When monoclinic K2Na2CeO4 in C2/m, no. 12 is calculated with r²SCAN, the Bader volume averaged over K sites is 20.7 Å³, the Bader volume averaged over Na sites is 9.4 Å³, the Bader volume averaged over Ce sites is 16.6 Å³ and the Bader volume averaged over O sites is 19.0 Å³.
We ran r²SCAN on orthorhombic Sc5Au2In4 in Pbam, no. 55 and found that its In 5p orbital occupancy per atom is 2.5 and its DOS-weighted average of E − E_F over occupied In 5p states is -2.67 eV.
We ran r2SCAN+rVV10 on monoclinic Tl3InPu2Te6 in C2/m, no. 12 and found that its Bader volume averaged over Tl sites is 32.3 Å³, its Bader volume averaged over In sites is 20.4 Å³, its Bader volume averaged over Pu sites is 23.6 Å³ and its Bader volume averaged over Te sites is 41.9 Å³.
We ran r²SCAN on monoclinic SrCa3Ag in Cm, no. 8 and found that its volume per atom is 38.3 Å^3/atom.
We ran HSE on orthorhombic perovskite barium plutonate and found that its calculated energy band gap is 2.56 eV.
We ran HSE on orthorhombic CsSr4(BO3)3 in Ama2, no. 40 and found that its calculated minimum vertical gap between the valence and conduction bands is 6.34 eV and its calculated E_g^SOC is 6.34 eV.
We ran r²SCAN on Zr3Ni12Ga in P4/mmm and found that its electric field gradient (EFG) V_zz at gallium nuclei is -0.45 ×10²¹ V/m², its η of the EFG at Ga is 0.00, its magnitude of C_Q(Ga) is 1.84 MHz and its highest NQR transition frequency for Ga is 0.922 MHz.
We ran r²SCAN on monoclinic Y2In3Si2 in C2/m, no. 12 (remark: metallic, and in good metals electrons carry most of the heat) and found that its bulk modulus divided by modulus of rigidity is 1.64, its longitudinal elastic wave velocity (v_l) is 4.62 km/s, its shear sound velocity is 2.68 km/s, its mean sound velocity v_m is 2.97 km/s, its T_D is 314 K and its amorphous limit of the lattice thermal conductivity is 0.70 W/(m K).
When orthorhombic Ti3Rh4Ga in Pmma, no. 51 is calculated with r²SCAN, the Fermi-level DOS projected onto Ti 3d orbitals (per eV per Ti atom) is 1.09, the Fermi-level DOS projected onto Rh 4d orbitals (per eV per Rh atom) is 0.49, the Fermi-level DOS projected onto Ga 4s orbitals (per eV per Ga atom) is 0.022 and the Fermi-level DOS projected onto Ga 4p orbitals (per eV per Ga atom) is 0.21.
We ran r²SCAN on tetragonal Ca2ScPt4Si3 in P-4m2, no. 115 and found that its C11 is 172 GPa, its C12 is 76.3 GPa, its C13 is 118 GPa, its C33 is 193 GPa, its C44 is 47.8 GPa and its C66 is 17.8 GPa.
We ran r²SCAN on tetragonal CoCrN2 in I-42d, no. 122 and found that its Fermi-level DOS projected onto Co 3d orbitals (per eV per Co atom) is 0.16, its Fermi-level DOS projected onto Cr 3d orbitals (per eV per Cr atom) is 0.054 and its Fermi-level DOS projected onto N 2p orbitals (per eV per N atom) is 0.045.
When ZrVCo in Amm2 is calculated with r²SCAN, the K is 142 GPa.
When PH4Cl in P4/nmm is calculated with r2SCAN+rVV10, the ΔE(VB1–VB2) is 0.00 eV.
We ran HSE on monoclinic CuMnBr5 in C2/c, no. 15 and found that its calculated energy band gap is 0.31 eV.
We ran r2SCAN+rVV10 on beta-glycine (C2H5O2N) in P21 and found that its enthalpy of formation is -0.64 eV atom⁻¹. Measurements on C2H5O2N (P21) find a formation enthalpy of -528.1 kJ/mol, or -0.5473 eV/atom (298.15 K, Active Thermochemical Tables evaluation).
We ran r²SCAN on orthorhombic CaAuGe2 in Cmcm, no. 63 and found that its ρλ product along the least favorable axis is 82.7 ×10⁻¹⁶ Ω m².
When Y2Hf2Sn2N in I4/mmm is calculated with r²SCAN, the shear modulus is 53.0 GPa, the elastic modulus (E) is 136 GPa, the Poisson ratio is 0.28, the density is 8.45 g cm⁻³, the K is 103 GPa and the universal elastic anisotropy index is 0.46.
When trigonal Ca3C3Se in P3m1, no. 156 is calculated with r²SCAN, the bandgap (r2SCAN, SOC not included) is 1.63 eV.
When monoclinic C13H8Cl2O in C2/c, no. 15 is calculated with r2SCAN+rVV10, the volume per atom is 10.8 Å^3/atom. Experimentally, C13H8Cl2O (C2/c) has a volume of 11.37 Å³/atom (164 K, diffraction).
We ran r²SCAN on tetragonal TiGeSb in P4/nmm, no. 129 and found that its density of states at the Fermi level is 0.41 per eV per atom.
When monoclinic C10H22Cl4Cu2N2 in P2_1/c, no. 14 is calculated with r2SCAN+rVV10, the density is 1.92 g cm⁻³.
When rhombohedral Rb3Tl3ZnF8 in R-3m, no. 166 is calculated with r2SCAN with spin–orbit coupling, the hole-band spin splitting is 0.00 meV, the valence-band spin-splitting coefficient α is 0.00 eV Å, the conduction-band spin splitting is 0.00 meV and the coefficient α of the linear-in-k spin splitting in the conduction band is 0.00 eV Å.
We ran r2SCAN+rVV10 on tetragonal K2MgSiTe4 in I-42m, no. 121 and found that its effective mass of holes in the a–b plane is 0.72 m_0 and its hole mass parallel to the c-axis is 1.7 m_0.
We ran r²SCAN on orthorhombic CrIr5 in Cmmm, no. 65 and found that its imaginary part of the interband dielectric function at 0.5 eV is 87, its imaginary part of the interband dielectric function at 0.75 eV is 65, its imaginary part of the interband dielectric function at 1 eV is 57, its imaginary part of the interband dielectric function at 1.25 eV is 48, its imaginary part of the interband dielectric function at 1.5 eV is 42 and its imaginary part of the interband dielectric function at 2 eV is 41.